SOGGA11-X run on Mg5Se3Te2 (space group Imm2, no. 44) finished: calculated VBM–CBM gap = 4.49 eV
r²SCAN run on PbCd3Se3Te (space group Pmm2, no. 25), +1.5% biaxial strain in the (010) plane finished: calculated VBM–CBM gap = 1.54 eV
r2SCANh+SOC run on Ra2LuBiO6 (space group C2/m, no. 12), on the lattice of Ra2LaBiO6 finished: calculated VBM–CBM gap = 2.19 eV
DD-RSH-CAM+SOC run on Bi2TeO6 (space group Ccce, no. 68) finished: calculated VBM–CBM gap = 3.29 eV
PBEsol run on Ba2Bi3 (space group Immm, no. 71), -1% biaxial strain in the (001) plane finished: calculated VBM–CBM gap = 0.00 eV [measured: unstrained Ba2Bi3 (Immm): band gap = 0 eV (a metal, no gap)]
revM06 run on CuF3 (space group C2/m), -2.4% biaxial strain in the (001) plane, other dimensions held finished: calculated VBM–CBM gap = 5.79 eV
HSE06 run on ScZrTaO6 (space group P42nm, no. 102), +2.4% biaxial strain in the (001) plane, other dimensions held finished: calculated VBM–CBM gap = 4.81 eV
HSE06 run on Hf2SiGeO8 (space group I-4m2) finished: calculated VBM–CBM gap = 6.87 eV
PBEsol+DMFT run on WC-type NbN finished: calculated VBM–CBM gap = 0.00 eV [measured: NbN (δ, cubic, Fm-3m): band gap = 0 eV (a metal, no gap)]
HSE06 run on BaAlSb2O8 (space group P-3m1, no. 164) finished: calculated VBM–CBM gap = 0.00 eV
r2SCAN+D4 run on YbOCl (space group R-3m, no. 166) (remark: 4f levels left out) finished: calculated VBM–CBM gap = 5.07 eV
WC run on SrGeF6 (space group Fm-3m), +2.4% biaxial strain in the (111) plane finished: calculated VBM–CBM gap = 6.39 eV
r²SCAN run on Na2Cu2ZrS4 (space group C2/m, no. 12) (remark: doubtful: the gap is so narrow that the bands may be crossed or inverted) finished: calculated VBM–CBM gap = 0.11 eV
DD-r2SCANH run on Na2S (space group P42/mnm) finished: calculated VBM–CBM gap = 3.96 eV
r²SCAN run on MnTiF6 (space group P-1, no. 2) finished: calculated VBM–CBM gap = 1.67 eV
rev-vdW-DF2 run on CuBrCl (space group P2/m, no. 10) finished: calculated VBM–CBM gap = 0.00 eV